## Cu3Au-type MnZn3, (111) facet, 8.8 Å thin film
PBE results
remark: not the ground state
E_surf: 1.03 J m-2

## CaPb3I8 in P-3m1, sheet, 1 layer
PBE+D3(BJ) results
cleavage energy: 0.20 J m-2

## AlB5N6 in Cm, neutral vacancy on the N sublattice (site 6 of 6), 36 atoms per supercell
LDA results
M_tot per cell: 0.943 Bohr magnetons
highest spin moment of any atom: 0.085 Bohr magnetons

## MgZn2O3 in Cmc21
HSE06 results
computed largest energy gap near the Fermi level: 3.199 eV
computed energy gap between occupied and unoccupied states: 3.199 eV
experiment: MgZn2O3 (alloy, P63mc): band gap = 3.99 eV (film, optical transmission)